Simulation summary

YAP (yttrium orthoaluminate) by r2SCAN -> volume 10.2 Å³/atom; vs experiment: YAlO3 (P63/mmc): volume = 12.34 Å³/atom (diffraction)
Ba$_{2}$InS$_{6}$U in Pmn2$_{1}$ by r2SCAN -> volume 25.9 Å³/atom
B$_{3}$BeLaO$_{7}$ in Pc by r2SCAN+rVV10 -> volume 8.4 Å³/atom
Cu$_{2}$SSe$_{3}$SiZn in Cm by HSE06 -> volume 20.6 Å³/atom
C$_{5}$MnN$_{2}$Si$_{6}$ in Pnnm by r2SCAN -> volume 10.4 Å³/atom
B$_{6}$IrRe$_{2}$ in Cmcm by r2SCAN -> volume 9.1 Å³/atom
calcium metagermanate wollastonite by r2SCAN -> volume 14.5 Å³/atom; vs experiment: volume = 14.31 Å³/atom (diffraction)
AsSn$_{3}$Te$_{2}$ in P$\bar{3}$m1 by r2SCAN+rVV10 -> volume 28.4 Å³/atom
HfWTe in P4/nmm by r2SCAN+rVV10 -> volume 21.6 Å³/atom
AgCu$_{2}$Se$_{4}$Ta in P$\bar{4}$2m by r2SCAN+rVV10 -> volume 24.2 Å³/atom
sodium aurate in C2/m by r2SCAN -> volume 13.3 Å³/atom
AlLiRbF5 in C2/c by r2SCAN+rVV10 -> volume 12.9 Å³/atom